Simulation summary

V2BeC2 in R-3m was studied in r²SCAN, where its enthalpy of formation equals -0.49 eV atom⁻¹.
Within r2SCAN+rVV10, BaAgCuTe2 in P21/c is found to have an enthalpy of formation of -0.89 eV atom⁻¹.
NaTaTe2 in P63/mmc was studied in HSE06+D3, where its enthalpy of formation equals -0.69 eV atom⁻¹.
Within r²SCAN, Rb3SnP3S8 in Cmcm is found to have an enthalpy of formation of -0.80 eV atom⁻¹.
Within r²SCAN, AgAlO2 in I-42d is found to have an enthalpy of formation of -2.10 eV atom⁻¹.
Within r²SCAN, Y2CO in I41/amd is found to have an enthalpy of formation of -1.97 eV atom⁻¹.
Within r²SCAN, Be2SiO4 in R-3 is found to have an enthalpy of formation of -3.02 eV atom⁻¹. In experiments on Be2SiO4 (R-3), the formation enthalpy is -2146 kJ/mol (trigonal, 298 K).
ThTe in I41md was studied in r²SCAN, where its enthalpy of formation equals -1.21 eV atom⁻¹.
Cs2Ge2Se5 in C2/c was studied in r2SCAN+rVV10, where its enthalpy of formation equals -0.84 eV atom⁻¹.
HfSnO4 in P2/c was studied in HSE06, where its enthalpy of formation equals -2.63 eV atom⁻¹.
Within r²SCAN, K3InSiS4 in P21 is found to have an enthalpy of formation of -1.16 eV atom⁻¹.
LaZnPb in P63/mmc was studied in r²SCAN, where its enthalpy of formation equals -0.66 eV atom⁻¹.
BN in R3m was studied in HSE06, where its enthalpy of formation equals -1.33 eV atom⁻¹. Experimentally, BN (hexagonal, P63/mmc) has a formation enthalpy of -59.97 kcal/mol (298 K, fluorine combustion calorimetry).
KSbF6 in P312 was studied in PBEsol, where its enthalpy of formation equals -2.56 eV atom⁻¹.
Within r²SCAN, Th4MoRuC4 in Cmmm is found to have an enthalpy of formation of -0.28 eV atom⁻¹.
LuBiTe3 in R3m was studied in r2SCAN+D4, where its enthalpy of formation equals -0.89 eV atom⁻¹.
hexagonal La2O2S was studied in r2SCAN+rVV10, where its enthalpy of formation equals -3.50 eV atom⁻¹. Measurements on it find a formation enthalpy of -1724 kJ/mol (powder, average of compiled experimental values).
CsSnCl3 in R3c was studied in r2SCAN+rVV10, where its enthalpy of formation equals -1.71 eV atom⁻¹.
RuBe2 in P-62m was studied in r²SCAN, where its enthalpy of formation equals -0.43 eV atom⁻¹.
Within r²SCAN, AuAlGeSe4 in Pccm is found to have an enthalpy of formation of -0.51 eV atom⁻¹.
Ga2Se3 in C2/m was studied in HSE06, where its enthalpy of formation equals -0.55 eV atom⁻¹. Experimentally, Ga2Se3 (phase not stated) has a formation enthalpy of -406 kJ/mol.
Within r²SCAN, Cs3AgAuI5 in Cc is found to have an enthalpy of formation of -1.13 eV atom⁻¹.
Within r²SCAN, Na2AgTaO4 in P2/c is found to have an enthalpy of formation of -2.11 eV atom⁻¹.
Th3ZrO8 in I-42m was studied in r²SCAN, where its enthalpy of formation equals -4.02 eV atom⁻¹.
Within r²SCAN, KPb2 in Imma is found to have an enthalpy of formation of -0.25 eV atom⁻¹.
Within r²SCAN, TiNb2B4C in R-3m is found to have an enthalpy of formation of -0.86 eV atom⁻¹.
Within r²SCAN, SrPd2Si2 in P4/nmm is found to have an enthalpy of formation of -0.73 eV atom⁻¹.
CsPdH3 in P63/mmc was studied in r²SCAN, where its enthalpy of formation equals -0.24 eV atom⁻¹.
Within HSE06, NbPSe in Immm is found to have an enthalpy of formation of -0.86 eV atom⁻¹.
CsRb2AlF6 in F-43m was studied in r²SCAN, where its enthalpy of formation equals -3.42 eV atom⁻¹.
Within PBEsol, Mo2Al3B10 in P6/mmm is found to have an enthalpy of formation of -0.18 eV atom⁻¹.
MgCl2 in P42/mnm was studied in r²SCAN, where its enthalpy of formation equals -2.14 eV atom⁻¹. When MgCl2 (R-3m) is measured, the formation enthalpy is -641.83 kJ/mol (298 K).